{"formula": "tetragonal Ag3BiS4", "sg": "No. 121", "xc": "r2SCAN", "remark": "without LO-TO splitting", "highest zone-center phonon frequency [cm-1]": 259}
{"formula": "trigonal LiBiH6", "sg": "No. 149", "xc": "PET-MAD-S 1.6 (machine-learned potential)", "remark": "without LO-TO splitting", "highest zone-center phonon frequency [cm-1]": 1628}
{"formula": "Sc2SbSe", "sg": "R-3m", "xc": "LDA", "remark": "without LO-TO splitting", "highest zone-center phonon frequency [cm-1]": 253}
{"formula": "trigonal KScMnCl6", "sg": "No. 149", "xc": "r2SCAN", "remark": "without LO-TO splitting", "highest zone-center phonon frequency [cm-1]": 314}
{"formula": "CsRb2As", "sg": "Fm-3m", "xc": "PET-OMAD-S (machine-learned potential)", "remark": "without LO-TO splitting", "highest zone-center phonon frequency [cm-1]": 87}
{"formula": "orthorhombic TiLiB", "sg": "No. 63", "xc": "r2SCAN", "remark": "without LO-TO splitting", "highest zone-center phonon frequency [cm-1]": 890}
{"formula": "TiO2(B)", "case": "sheared by +1.5% between the [001] and [010] axes", "xc": "r2SCAN", "remark": "without LO-TO splitting", "highest zone-center phonon frequency [cm-1]": 851, "measured": "TiO2 (C2/m): highest zone-centre phonon = 857 cm⁻¹ (nanostructure, Raman spectroscopy)"}
{"formula": "tetragonal Cd2OTe", "sg": "No. 122", "xc": "PBEsol", "remark": "without LO-TO splitting", "highest zone-center phonon frequency [cm-1]": 407}
{"formula": "rhombohedral ZrTe2", "sg": "No. 166", "xc": "rev-vdW-DF2", "remark": "without LO-TO splitting", "highest zone-center phonon frequency [cm-1]": 209}
{"formula": "orthorhombic V5Pb", "sg": "No. 65", "xc": "MACE-MPA-0 (machine-learned potential)", "remark": "without LO-TO splitting", "highest zone-center phonon frequency [cm-1]": 242}
{"formula": "orthorhombic ScGe2", "sg": "No. 63", "case": "under biaxial strain of +2% in the (001) plane", "xc": "HSE06", "remark": "without LO-TO splitting", "highest zone-center phonon frequency [cm-1]": 269}
{"formula": "tetragonal TaAs", "sg": "No. 109", "case": "sheared by +3% between the [001] and [110] axes", "xc": "PBEsol", "remark": "without LO-TO splitting", "highest zone-center phonon frequency [cm-1]": 263, "measured": "TaAs (I41md): highest zone-centre phonon = 261 cm⁻¹ (at room temperature, by polarised Raman scattering, on a single crystal)"}
{"formula": "rhombohedral ordered Ba0.5Ca0.5S", "sg": "No. 166", "case": "under biaxial strain of +1.6% in the (0001) plane, other dimensions fixed", "xc": "r2SCAN", "remark": "without LO-TO splitting", "highest zone-center phonon frequency [cm-1]": 240}
{"formula": "rhombohedral ScCuS2", "sg": "No. 166", "xc": "PBEsol", "remark": "without LO-TO splitting", "highest zone-center phonon frequency [cm-1]": 445}
{"formula": "cubic PdSn2", "sg": "No. 225", "xc": "PET-OMAD-S (machine-learned potential)", "remark": "without LO-TO splitting", "highest zone-center phonon frequency [cm-1]": 137}
{"formula": "orthorhombic Hg3ZnS2Se2", "sg": "No. 35", "xc": "LDA", "remark": "without LO-TO splitting", "highest zone-center phonon frequency [cm-1]": 291}
{"formula": "NbW", "sg": "Fd-3m", "case": "-1% uniaxial strain along [001]", "xc": "HSE06", "remark": "without LO-TO splitting", "highest zone-center phonon frequency [cm-1]": 260}
{"formula": "AlGa3N4", "sg": "Pmm2", "xc": "GFN1-xTB (tight binding)", "remark": "without LO-TO splitting", "highest zone-center phonon frequency [cm-1]": 515}
{"formula": "La2Ga2TeSe3", "sg": "Pm", "xc": "PBEsol", "remark": "without LO-TO splitting", "highest zone-center phonon frequency [cm-1]": 209}
{"formula": "TaTiGe2", "sg": "P2/m", "xc": "HSE06", "remark": "without LO-TO splitting", "highest zone-center phonon frequency [cm-1]": 303}
{"formula": "rhombohedral SbGeSi6", "sg": "No. 146", "xc": "PBEsol", "remark": "without LO-TO splitting", "highest zone-center phonon frequency [cm-1]": 457}
{"formula": "Cs2BaPtO4", "sg": "I-4m2", "xc": "r2SCAN", "remark": "without LO-TO splitting", "highest zone-center phonon frequency [cm-1]": 684}
{"formula": "hexagonal LaCuPb", "sg": "No. 186", "xc": "r2SCAN", "remark": "without LO-TO splitting", "highest zone-center phonon frequency [cm-1]": 149}
{"formula": "orthorhombic MnPt5", "sg": "No. 65", "case": "under biaxial strain of +2% in the (010) plane", "xc": "r2SCAN", "remark": "without LO-TO splitting", "highest zone-center phonon frequency [cm-1]": 213}